Simulation summary

DFT-PBEsol run on hexagonal diamond (C) finished: volume per atom = 6 Å3/atom; vs experiment: volume 5.66 Å³/atom (diffraction)
PBE+D3(BJ) run on SbTaF8 (P2/m) finished: volume per atom = 16 Å3/atom
PET-OMat-S (machine-learned potential) run on FeB-type TiSi (Pnma), +3% biaxial strain in the (001) plane finished: volume per atom = 16 Å3/atom
GFN1-xTB (tight binding) run on In5GaN6 (Cm), +1.6% uniaxial strain along [001] finished: volume per atom = 17 Å3/atom
rev-vdW-DF2 run on Ge8S2Se5Te (Pm) finished: volume per atom = 24 Å3/atom
PET-OMAD-S (machine-learned potential) run on TaW3Ag (Cm), +2% uniaxial strain along [001] finished: volume per atom = 16 Å3/atom
DFT-r2SCAN run on Ba2ZrSnO6 (Fm-3m) finished: volume per atom = 15 Å3/atom
DFT-PBEsol run on elpasolite Cs2NaYCl6, at 1.5 GPa finished: volume per atom = 28 Å3/atom; vs experiment: Cs2NaYCl6 (Fm-3m) at ambient pressure: volume 30.97 Å³/atom (diffraction)
DFT-PBEsol run on W2Ir3Cu3 (P-4m2), at 15 GPa finished: volume per atom = 13 Å3/atom
DFT (LDA) run on SrCaTi2O6 (I-42m), at 2 GPa finished: volume per atom = 11 Å3/atom
DFT-PBEsol run on Au2AgSb (Amm2) finished: volume per atom = 19 Å3/atom
rigid-ion Morse (force field) run on rutile-type ZrO2, -0.75% biaxial strain in the (001) plane finished: volume per atom = 13 Å3/atom; vs experiment: unstrained ZrO2 (P21/c): volume 11.74 Å³/atom (diffraction)
optB88-vdW run on Cu6GaPb (Pmm2), -3% uniaxial strain along [100] finished: volume per atom = 14 Å3/atom
PET-OMat-S+D3(BJ) (machine-learned potential) run on Pd3Nb2Se8 (Pbam), -2.4% uniaxial strain along [100] finished: volume per atom = 21 Å3/atom
DFT-PBEsol run on Fe6GaSn (P-6m2), spins ferromagnetic finished: volume per atom = 12 Å3/atom
rigid-ion Morse (force field) run on Mn2CoO3 (Immm) finished: volume per atom = 10 Å3/atom
DFT-PBEsol run on K3MoF6 (Fm-3m), at 15 GPa finished: volume per atom = 15 Å3/atom
DFT-PBEsol run on HfB2 (P6/mmm), at 16 GPa finished: volume per atom = 9 Å3/atom; vs experiment: HfB2 (P6/mmm) at ambient pressure: volume 9.90 Å³/atom (diffraction)
DFT-r2SCAN run on Pb5C4Ge (P3m1) finished: volume per atom = 21 Å3/atom
MACE-MPA-0 (machine-learned potential) run on FeCo2Ni4Zn (Pmm2) finished: volume per atom = 11 Å3/atom
PBE+D3(BJ) run on W2SSe3 (P3m1) finished: volume per atom = 19 Å3/atom
DFT-PBEsol run on Mg4S2TeSe (P-4m2) finished: volume per atom = 26 Å3/atom
PET-OMat-S (machine-learned potential) run on In5Al3N8 (P3m1), -0.8% biaxial strain in the (0001) plane finished: volume per atom = 14 Å3/atom
DFT-PBEsol run on ZrHfSi2 (P21/m) finished: volume per atom = 17 Å3/atom
MACE-MPA-0 (machine-learned potential) run on Ag3CuAl8 (C222) finished: volume per atom = 17 Å3/atom
DFT (LDA) run on TlGa2P3 (I-4m2) finished: volume per atom = 22 Å3/atom
PET-MAD-S 1.6 (machine-learned potential) run on SnGe (P6_3/mmc), at 6 GPa finished: volume per atom = 22 Å3/atom
DFT-PBEsol run on La2NAs (P3m1) finished: volume per atom = 28 Å3/atom
r2SCAN+SOC run on Th2Si (I4/mcm) finished: volume per atom = 27 Å3/atom
PET-MAD-S 1.6 (machine-learned potential) run on SiSn (P6_3mc) finished: volume per atom = 27 Å3/atom
DFT-PBEsol run on Mg4AsBr5 (P-62m) finished: volume per atom = 29 Å3/atom
DFT-PBE run on Dy9Cr4B (P6_3/mmc) finished: volume per atom = 23 Å3/atom